DFT results

Rb2LiGaF6 (space group Fm-3m) was studied in HSE06 hybrid DFT, where its theoretical bandgap energy equals 8.97 eV.

Within r2SCAN+rVV10, Cs2NiSnCl6 (space group R-3m) is found to have a theoretical bandgap energy of 1.14 eV.

Within DFT (PBE), the Hf-Pt-Sn compound HfPt₆Sn (space group Fm3̄m) is found to have a theoretical bandgap energy of 0.00 eV.

InTaO3 (space group Fd-3m) was studied in r2SCAN meta-GGA, where its theoretical bandgap energy equals 0.00 eV.

Within GW (G0W0 from r2SCAN), Li2ScTa2N5 (space group C2/m) (start: r²SCAN) is found to have a theoretical bandgap energy of 1.20 eV.

Within vdW-DF-cx, La2GeBr2 (space group R-3m) is found to have a theoretical bandgap energy of 0.39 eV.

bismuth indium bromide (BiInBr₄) (space group I4₁/a) was studied in optB86b-vdW, where its theoretical bandgap energy equals 1.86 eV.

Experimentally, CdZnSe2 (alloy, F-43m) has a band gap of 2.1 eV (experimental value quoted from Adachi's 2009 compilation). Within r2SCAN meta-GGA, CdZnSe2 (space group P-4m2) is found to have a theoretical bandgap energy of 1.30 eV.

Within HSE06 hybrid DFT, MgAl₂Te₂Br₂ (space group P3m1) is found to have a theoretical bandgap energy of 2.36 eV.

rubidium lanthanum aluminum fluoride (RbLaAlF₇) (space group P2₁) was studied in r2SCANh, where its theoretical bandgap energy equals 8.77 eV.

Pr2CuGaO6 (space group P21/c) was studied in HSE06 hybrid DFT (remark: 4f levels left out), where its theoretical bandgap energy equals 2.16 eV.

Within G0W0 with spin-orbit coupling, sodium tetrafluoroaurate (NaAuF₄) (space group I4/mcm) is found to have a theoretical bandgap energy of 6.28 eV.

Measurements on OsSb2 (Pnnm) find a band gap of 0.2 eV. osmium diantimonide (OsSb₂) (space group Pnnm) was studied in HSE06 hybrid DFT, where its theoretical bandgap energy equals 0.84 eV.

BeIF (space group Cmc2₁) was studied in HSE06+D3, where its theoretical bandgap energy equals 5.81 eV.

Zr₂CP (space group P6₃/mmc) was studied in r2SCAN meta-GGA, where its theoretical bandgap energy equals 0.00 eV.

Rb₂PdI₂Br₄ (space group I4/mmm) was studied in HSE06 hybrid DFT, where its theoretical bandgap energy equals 1.06 eV.